DFT results

InGaTe2, Pb substituting for Ga in a sheet, 1 in 9 by DFT (PBE) -> substitution energy 0.86 eV
tetragonal NaTaO3 by optB86b-vdW (remark: doubtful: it includes the strain energy of another functional's geometry) -> energy of formation -2.85 eV/atom; vs experiment: NaTaO3 (orthorhombic perovskite, Pnma): formation enthalpy = -2.856 eV/atom (powder, 298 K, oxide melt solution calorimetry with thermochemical cycle)
MoAlB MAB phase (001) (Cmcm, No. 63), 6.2 Å film by WC -> work function 4.21 eV
O3-type NaCrS2, neutral Cr vacancy (VCr), 28-atom cell by r2SCAN meta-GGA -> mean outward shift of the defect site's first shell of neighbours 0.153 Å, largest shift of a host atom 0.166 Å